First-principles data

PBEsol predicts that ordered Sn<sub>0.125</sub>Si<sub>0.875</sub> (Amm2) has a shear modulus (VRH average) of 52.62 GPa, a Hill Young's modulus E<sub>H</sub> of 130.4 GPa, a polycrystalline Poisson's ratio ν (Hill average) of 0.239, a calculated Vickers hardness (empirical relation) of 7.946 GPa, a v<sub>L</sub> (polycrystal) of 7.119 km s⁻¹ and an isotropic aggregate V<sub>S</sub> of 4.170 km s⁻¹. r2SCAN predicts that FeW<sub>5</sub> (P4/mmm) has a net magnetization of 0.40 μB per atom. PET-OMat-S (machine-learned potential) gives Cu<sub>2</sub>Eu<sub>2</sub>In (Immm) an E<sub>form</sub> of -0.30 eV/atom. r2SCAN gives CdHg2Zn3S6 (P3m1) (remark: without LO-TO splitting) a top zone-centre optical mode of 340 cm-1. PBEsol gives Hf<sub>2</sub>LiTi (P4/mmm) a bulk modulus of 58 GPa. r2SCAN gives Mg<sub>3</sub>NbPt<sub>6</sub>Ta<sub>2</sub> (Cmmm) a density of states within about 0.4 eV of the Fermi energy of 0.380 states/eV per atom, a frequency of the highest optical mode at Γ in the computed cell of 323.3 cm-1 and a ΔH<sub>mix</sub> relative to MgTaPt<sub>2</sub> (P4/mmm) and MgNbPt<sub>2</sub> (P4/mmm) of -1.639 meV per atom. mBEEF gives Cr2Sn (I4/mmm) a calculated bandgap energy of 0.00 eV. HSE06 gives GeS2 (Fdd2) (+1.6% uniaxial strain along [010], other dimensions held) a calculated minimum vertical band gap of 3.623 eV, an E<sub>strain</sub> of 1.253 meV per atom and a uniaxial stress (+ tensile, − compressive) of 0.865 GPa. rVV10 predicts that Ag<sub>2</sub>F<sub>6</sub>Te (R-3) has an average electron effective mass of 1.61 m0. MS-PBEl gives YScHf2Ag2 (P-1) (remark: doubtful: it includes the strain energy of another functional's geometry) a ΔH<sub>mix</sub> relative to ScHfAg (Cmcm) and YHfAg (Cmcm) of 12.11 meV per atom. HSE06 gives Ni<sub>6</sub>TaV (Cmmm) (ε_[100] = +3%, uniaxial) a density of states within about 0.2 eV of the Fermi energy of 0.321 states/eV per atom, an E<sub>strain</sub> of 9.022 meV per atom and a uniaxial stress (+ tensile, − compressive) of 8.413 GPa. PET-MAD-S 1.6 (machine-learned potential) predicts that CsHgBrI2 (P21/m) has an E<sub>form</sub> of -1.18 eV/atom. SevenNet-0 (machine-learned potential) predicts that GeTiN2O (I4mm) has an elastic modulus C<sub>44</sub> of 25.66 GPa and a polycrystalline Poisson's ratio ν (Hill average) of 0.383. HSE06 gives GaGd<sub>3</sub>O (Pm-3m) (remark: not the ground state) an elastic modulus C<sub>44</sub> of 22.73 GPa, a maximum local spin moment of 7.166 μ_B, a polycrystalline Poisson's ratio ν (Hill average) of 0.349, a v<sub>L</sub> (polycrystal) of 3.655 km s⁻¹, an isotropic aggregate V<sub>S</sub> of 1.759 km s⁻¹ and a Θ<sub>D</sub> (elastic) of 210.7 K. HSE06 gives LiMg (P-6m2) a calculated bandgap energy of 0.00 eV. PBEsol+SOC predicts that Fe<sub>7</sub>Ga (I4/mmm) has a density of states within about 0.2 eV of the Fermi energy of 0.752 states/eV per atom, a maximum local spin moment of 2.397 μ_B and a max. abs. orbital moment on a single atom of 0.058 μ_B. PBEsol predicts that CoPd3 (P4/mmm) has a lowest zone-centre optic mode frequency (negative when imaginary) of 114.8 cm-1. PBEsol gives MgZr3 (I4/mmm) (+1.5% biaxial strain in the (001) plane) a lowest zone-centre optic mode frequency (negative when imaginary) of 113.1 cm-1. r2SCAN+D3(BJ) predicts that Al<sub>4</sub>BrClI<sub>2</sub>S<sub>4</sub> (P1) has a ρ of 2.978 g/cm³, a mean nearest-neighbor separation of 2.286 Å, a lattice parameter a of 7.377 Å, a b-axis length of 7.499 Å, a unit cell dimension c of 7.820 Å and a mean S-site bond distance (CN = 3) of 2.307 Å. HSE06 gives Ag<sub>3</sub>CuLa<sub>2</sub> (Cm) a calculated bandgap energy of 0.00 eV. r2SCAN predicts that AgF<sub>6</sub>GaTl<sub>2</sub> (P-3m1) has a static ε<sub>r</sub> of 14.7. LDA gives CO2 (Ibam) (remark: doubtful: it includes the strain energy of another functional's geometry) an E<sub>form</sub> of -1.06 eV/atom. PBEsol predicts that BaSrGa2Si2 (P4mm) has a ρ<sub>0</sub> × λ (∥ c) of 75.76 10⁻¹⁶ Ω m². optB88-vdW gives ordered Bi<sub>2</sub>Te<sub>1.5</sub>S<sub>1.5</sub> (Pmn2<sub>1</sub>) (+1.5% shear deformation between [010] and [100]) a calculated bandgap energy of 0.76 eV. Experiment gives unstrained Bi2Te1.5S1.5 (alloy, R-3m) a band gap of 0.2 eV (ARPES at 10-80 K). r2SCAN+D3(BJ)-ATM predicts that ScVO4 (P2/c) has a static ε<sub>r</sub> of 41.6. r2SCAN gives CuHfPtSi<sub>2</sub> (I-4m2) (remark: without LO-TO splitting) a top zone-centre optical mode of 555 cm-1. PBEsol predicts that hexagonal GaInO<sub>3</sub> (P6<sub>3</sub>/mmc) (+2.25% shear deformation between [0001] and [11-20]) (remark: without LO-TO splitting) has a top zone-centre optical mode of 650 cm-1. DD-RSH-CAM predicts that LiNbSO6 (R3) has a calculated bandgap energy of 4.61 eV. HSE06 gives CaO<sub>8</sub>Sn<sub>3</sub>Sr (Cm) an isotropic aggregate V<sub>S</sub> of 3.021 km s⁻¹ and a Θ<sub>D</sub> (elastic) of 414.1 K. HSE06 predicts that chromium gallium carbide (R3m) has a calculated bandgap energy of 0.00 eV. As measured, Cr2GaC (Cr2AlC type, P63/mmc) has a band gap of 0 eV (a metal, no gap). HSE06 gives Ru<sub>3</sub>Sc<sub>2</sub>Sn (C2/m) a density of states within about 0.4 eV of the Fermi energy of 0.461 states/eV per atom. PBEsol gives HfCuGa2 (P4/mmm) a bulk modulus of 130 GPa.